Calculated properties

Formula & Symmetry & Method & Volume per atom [Å³/atom] & measured \\
\hline
Sr₄RhPt intermetallic & C2/c & DFT (r2SCAN) & 32 & - \\
NiMnF₆ (nickel manganese fluoride) & R3̄ & r2SCAN+U & 11 & - \\
Sr2SnBi2 & Immm & DFT-PBEsol & 34 & - \\
NbCoSi (niobium cobalt silicide) & Pnma & DFT (r2SCAN) & 13 & - \\
CoSnF₆ (cobalt tin fluoride) & R3̄ & DFT (r2SCAN) & 13 & volume 13.65 Å³/atom (diffraction) \\
NaSn3 & Pm-3m & DFT (r2SCAN) & 26 & - \\
Cu₂Se₃ (copper selenide) & Fdd2 & HSE06+D3 & 19 & - \\
MnSc₄Se₇ (manganese scandium selenide) & Cm & DFT (r2SCAN) & 22 & - \\